First-principles data

Within PET-OMat-S (machine-learned potential), Ge₃Sn₃N₈ (space group Pm) (-1% uniaxial strain along [001]) is found to have a V/N of 14.8 A^3/atom.

SnSiGe2 (space group I-42d) (-3% biaxial strain in the (001) plane) was studied in DFT (PBEsol), where its V/N equals 23.6 A^3/atom.

W₂Mo₂S₃Se₅ (space group Pm) (+1.2% biaxial strain in the (001) plane) was studied in GFN1-xTB (tight binding), where its V/N equals 18.9 A^3/atom.

MoAl (space group Cmmm) (+1.5% uniaxial strain along [100]) was studied in PET-OMat-S (machine-learned potential), where its V/N equals 15.4 A^3/atom.

titanium(IV) oxide (space group Fd-3m) (-2.4% biaxial strain in the (001) plane) was studied in PBE+U, where its V/N equals 25.4 A^3/atom. Measurements on unstrained TiO2 (P42/mnm) find a volume of 10.41 Å³/atom (diffraction).

Within PET-OMat-S (machine-learned potential), nickel tungsten oxide (space group P2/c) (-2.4% uniaxial strain along [001]) is found to have a V/N of 11.1 A^3/atom. As measured, unstrained NiWO4 (P2/c) has a volume of 10.65 Å³/atom (diffraction).

Ni₃PdGeSi₃ (space group Pm) was studied in PET-OMat-S (machine-learned potential), where its V/N equals 13.3 A^3/atom.

Within DFT (PBE), W₂Co₂CuAl₃ (space group Pmmm) (at 12 GPa) is found to have a V/N of 12.7 A^3/atom.

BaAl₂SnO₆ (space group R32) was studied in PET-OMat-S (machine-learned potential), where its V/N equals 11.5 A^3/atom.

TbAg₂Ga (space group Fm-3m) was studied in DFT (PBEsol), where its V/N equals 19.1 A^3/atom.

HfZr₃Se₈ (space group R-3m) was studied in DFT (PBE), where its V/N equals 22.4 A^3/atom.

Within CHGNet 0.3.0 (machine-learned potential), MgGa₂S₂Se₂ (space group C2) (+0.75% biaxial strain in the (001) plane) is found to have a V/N of 25.0 A^3/atom.